1. L12 AlCu3 (Pm-3m): r2SCAN compression modulus 151 GPa
2. Ta₂HfSi₆ (C222): SCAN density of states within about 0.4 eV of the Fermi energy 0.231 states/eV per atom
3. AlIn₂As₂Sb (Imm2), (100)-oriented surface, 6.5-Å-thick slab: SCAN VBM depth below vacuum 5.05 eV
4. HgGeN₂ (P3m1), lithium atom occupying a mercury lattice site (Li_Hg), 11.1% Li substitution: AM05 (remark: doubtful) density of states within about 0.4 eV of the Fermi energy 0.191 states/eV per atom
5. GaInSe₃ (R3m), atomically thin sheet, 1L: HSE06 theoretical minimum direct band gap 1.210 eV
6. CuAl (P4/mmm), (110)-oriented surface, 7.9-Å-thick slab: PBEsol vacuum work function 4.61 eV
7. rutile VO2 (P42/mnm), (001) surface, 4.3 Å film: vdW-DF2 total magnetic moment per atom 0.11 Bohr magnetons per atom
8. Rh₂O₃ (rhodium(III) oxide) (R3̄c), neutral oxygen interstitial (Oᵢ), Rh-rich case, periodic cell with 40 atoms: r2SCAN (remark: doubtful) formation energy E_f 4.20 eV
9. Ni₁₂Pt₂Pd (C2/m): PBEsol (remark: doubtful: it includes the strain energy of another functional's geometry) mixing enthalpy with respect to R3̄m PdNi₄ and R3̄m PtNi₄ -2.475 meV atom⁻¹
10. SnInCu₂Au₂ (I4mm): PET-MAD-S 1.6 (machine-learned potential) elastic stiffness constant C44 22.75 GPa, Poisson's ratio (Hill) 0.391, vL (polycrystal) 3.296 km/s, polycrystalline transverse sound velocity 1.396 km/s, Debye temperature derived from elastic moduli 179.4 K
11. Ge₃SiO₈ (C2/m): rigid-ion Morse (force field) arithmetic mean of the Voigt and Reuss shear moduli 158.4 GPa, Young's modulus E in the Hill approximation 401.4 GPa
12. nantokite (copper(I) chloride), (110)-oriented surface, 9.4-Å-thick slab: PBEsol VBM depth below vacuum 5.25 eV
13. chalcopyrite silver gallium sulfide (I4̄2d), (110)-oriented surface, 6.1-Å-thick slab: r2SCAN theoretical minimum direct band gap 2.355 eV; vs measured: bulk AgGaS2 (chalcopyrite, I-42d): band gap = 2.76 eV
14. CaF2-type cobalt disilicide, (110)-oriented surface, 7.5-Å-thick slab: PBEsol surface formation energy 2.00 J m-2
15. GaScAlN₃ (I4mm), (110)-oriented surface, 4.3-Å-thick slab: PBEsol surface formation energy 1.08 J m-2
16. ZrO₂ (zirconia) (Pca2₁), (100)-oriented surface, 7.9-Å-thick slab: PBEsol EA 3.74 eV; vs measured: ZrO2 (phase not stated): electron affinity = 2.07 eV
17. InSb (indium antimonide), (110) surface slab, approximately 12 Å thick, with As on the outermost Sb sites: PBE+D3(BJ) EA 4.00 eV
18. wurtzite cadmium oxide, (112̄0)-oriented surface, 5.5-Å-thick slab: r2SCAN surface formation energy 0.97 J m-2; vs measured: CdO (Fm-3m): mean surface energy = 0.5 J/m² (rough surface enthalpy from heat of dissolution of powder, heat of solution calorimetry)
19. NbTiSiGe (Cm), (010)-oriented surface, 3.6-Å-thick slab: PBE density of states within about 0.2 eV of the Fermi energy 0.914 states/eV per atom
20. phenacite-type germanium nitride, (0001)-oriented surface, 4.7-Å-thick slab: PBE EA 5.77 eV
21. rock-salt ScN (Fm-3m), (110) surface, 6.4 Å film: r2SCAN VBM depth below vacuum 3.63 eV
22. PtAuSn8, (010) film, about 12 Å thick (on the ordered crystal's own axes), with Ga for the outermost Sn: r²SCAN+rVV10+SOC vacuum work function 4.01 eV
23. Mn₃Ge (Pm3̄m): PBEsol a-axis lattice constant 3.601 Å, ρ 8.442 g cm⁻³, mean nearest-neighbor separation 2.546 Å, shortest interatomic distance 2.546 Å; vs measured: a = 3.802 Å (powder, X-ray Rietveld refinement)
24. AgYF₄ (R3̄m): SevenNet-l3i5 (machine-learned potential) (remark: without LO-TO splitting) highest-frequency Γ mode without LO–TO splitting 421 cm^-1
25. MoWTe₄ (P2₁/m), neutral molybdenum vacancy (V_Mo), supercell of 24 atoms: optB88-vdW density of states within about 0.4 eV of the Fermi energy 0.430 states/eV per atom
26. tetragonal tungsten disilicide (I4/mmm), (001)-oriented surface, 7.8-Å-thick slab: PBEsol surface formation energy 2.74 J m-2
27. Ti2HfCN2 (Imm2), Pb substituting for Ti (site 2 of 2), 1 in 10: PBEsol density of states within about 0.4 eV of the Fermi energy 0.340 states/eV per atom
28. VNi2, (001) film, about 8 Å thick, with Pt for the outermost Ni: PBEsol mean nearest-neighbor separation 2.446 Å, thickness between the outermost atoms 6.466 Å, distance from a substituted site to the nearest host atom in the film 2.567 Å
29. RbK3Bi8 (P-4m2): r²SCAN+D3(BJ) (remark: doubtful: it includes the strain energy of another functional's geometry) formation enthalpy -0.35 eV/atom
30. Co₄GeSi₃ (R3), aluminum atom occupying a cobalt lattice site (Al_Co) (next to 6 Co, 1 Ge and 6 Si), 1-in-16 replacement: PBEsol a-axis lattice constant 6.306 Å, unit-cell edge length c 7.813 Å, average distance from the dopant site to its 13 nearest neighbors 2.595 Å, volume change per atom 2.179 %
31. SnZrS₄ (P2/m), atomically thin sheet, 1L: rev-vdW-DF2 VBM depth below vacuum 6.75 eV
32. CuPt-ordered AlGaAs₂ (R3m), (112̄0)-oriented surface, 4.0-Å-thick slab: revPBE+D3(BJ) (remark: doubtful: it includes the strain energy of another functional's geometry) surface formation energy 0.91 J m-2